compound	space group	system	theory	remark	result	measured
ZrTiPd₂Si₂	R3m	+0.8% biaxial strain parallel to (112̄0)	GGA-PBEsol	-	harmonic mean of the directional hole effective masses 0.761 m_0; median photon energy of the optical transitions 2.571 eV; strain energy Es 1.721 meV atom⁻¹; average of the two in-plane principal stresses (tension taken as positive) 2.046 GPa	-
Fe2GaSi	P4/mmm	-	r²SCAN	-	net magnetic moment μ 0.05 μB/atom	-
C₈H₃₂N₄O₁₆P₄	I4̄	under an applied pressure of 1 GPa	r2SCAN+D3(BJ)	doubtful: two programs disagree under rVV10	length of lattice vector a 10.30 Å	C8H32N4O16P4 (I-4) at ambient pressure: a = 10.746, c = 10.071 Å (diffraction structure refinement)
ordered InP₀.₄As₀.₆	I4̄m2	-	GFN1-xTB (tight binding)	-	elastic tensor component C44 22.63 GPa; polycrystalline Poisson's ratio ν (Hill average) 0.361; empirically estimated Vickers hardness 2.702 GPa; aggregate compressional wave velocity VP 3.976 km s⁻¹; polycrystalline transverse sound velocity 1.854 km s⁻¹; Debye temperature from elastic wave velocities 206.0 K	-
NiNb₂O₆	Cmmm	-	GGA-PBEsol	not the ground state	net magnetic moment μ 0.22 μB/atom	-
PuOs₂Sn₂	I4/mmm	-	r²SCAN	-	ΔHf 0.08 eV/atom	-
C₃H₃BrO₂	Cmc2₁	under an applied pressure of 4 GPa	vdW-DF-C09	-	harmonic mean of the directional hole effective masses 3.077 m_0	-
CoIn₂	Fm3̄m	-	HSE	doubtful: a missing or small moment may come from starting with too little spin, or none	elastic tensor component C44 40.56 GPa	-
MgZnMo₂N₄	P3̄m1	-	r²SCAN	-	electron effective mass 0.71 m_0	-
InAlB₂N₄	P3m1	-	GGA-PBEsol	-	193 nm extinction coefficient 0.806	-
C₆H₇NO₃	P2₁/m	-	LDA	-	calculated Eg 3.17 eV	-
Mg2ScNbO6	Fm-3m	-	GGA-PBEsol	without LO-TO splitting	highest Γ-point phonon frequency 926 cm⁻¹	-